Sr5Cd2Sb5F (Cmcm): calculated and measured properties

Volume: calculated: r²SCAN+rVV10 29.93 Å³/atom | measured: 29.84 Å³/atom (120 K, diffraction)